| Compound | Symmetry | Case | Theory | Remark | Result | experiment |
|---|---|---|---|---|---|---|
| orthorhombic AgAu₂Sn intermetallic | Pmm2 | - | DFT-PBEsol | - | formation enthalpy -0.09 eV per atom | - |
| trigonal Ti₄Al₂CO | P3̄m1 | - | MACE-MPA-0 (machine-learned potential) | - | average volume per atom 13.4 Å3/atom | - |
| molybdenum rhenium selenide (MoReSe₄) | - | 2D slab, +0.75% uniaxial strain along the shortest lattice vector | DFT-PBE | - | work function Φ 4.28 eV | - |
| Ge₄SSeTe₂ | - | 2D slab, biaxial in-plane strain ε = +3.2% | DFT-PBE | - | ionisation energy 4.67 eV | - |
| Ge2VSbTe5 | P3m1 | - | PET-OMat-S (machine-learned potential) | doubtful: it includes the strain energy of another functional's geometry | formation enthalpy -0.11 eV per atom | - |
| orthorhombic lithium palladium oxide (Li₂PdO₂) | Immm | - | DFT-PBEsol | - | average volume per atom 10.2 Å3/atom | volume 10.41 Å³/atom (diffraction) |
| orthorhombic platinum nickel germanide (PtNiGe₂) | Pmc2₁ | biaxial ε∥ = +1.2%, (001) plane | DFT-PBE | - | average volume per atom 15.5 Å3/atom | - |
| trigonal TaTiS₃Te | P3m1 | lattice parameters set to TaMoS₃Te values | optB88-vdW | - | calculated bandgap energy 0.00 eV | - |